First-principles data

Q: What does PET-OMat-S (machine-learned potential) give for Pd₄Au₃Ag₂In₃ intermetallic [P-3m1] (9 GPa)?
A: The volume is 16.6 Å³ per atom.

Task: estimate the rigid-ion Morse (force field) result for titanium orthosilicate [I-4].
Answer: volume 20.0 Å³ per atom

Task: estimate the GGA-PBEsol result for ordered In₀.₇₅Al₀.₂₅P [Pmmm].
Answer: volume 19.8 Å³ per atom

When NiSi2 (Fm-3m) at ambient pressure is measured, the volume is 13.17 Å³/atom (diffraction).
Q: What does GGA-PBEsol give for fluorite-type nickel disilicide (4 GPa)?
A: The volume is 12.8 Å³ per atom.

Task: estimate the PBE+D3(BJ) result for WTaS2Se2 [P-3m1].
Answer: volume 19.4 Å³ per atom

As measured, HgTe (F-43m) has a volume of 33.70 Å³/atom (diffraction).
Task: estimate the LDA result for cubic mercuric telluride [F-43m].
Answer: volume 33.6 Å³ per atom

Task: estimate the MACE-MPA-0 (machine-learned potential) result for the copper scandium gallium oxide Cu₂ScGaO₄ [P-3m1] (3 GPa).
Answer: volume 12.1 Å³ per atom

Q: What does SevenNet-0 (machine-learned potential) give for K3TaNb2O9 [Cm]?
A: The volume is 13.5 Å³ per atom.

Q: What does r²SCAN give for K₂SnGeI₆ [Pm]?
A: The volume is 43.8 Å³ per atom.

In the lab, CuBr (F-43m) shows a volume of 23.03 Å³/atom (diffraction).
Task: estimate the GGA-PBE result for γ-cuprous bromide [F-43m].
Answer: volume 23.4 Å³ per atom

Task: estimate the GGA-PBE result for ZrSi₄GeN₈ [I-4] (+0.8% equibiaxial strain in (001)).
Answer: volume 11.0 Å³ per atom

Task: estimate the SevenNet-l3i5 (machine-learned potential) result for Sb₂MnFeO₆ [R3] (uniaxial strain ε = +2% along [0001]).
Answer: volume 13.5 Å³ per atom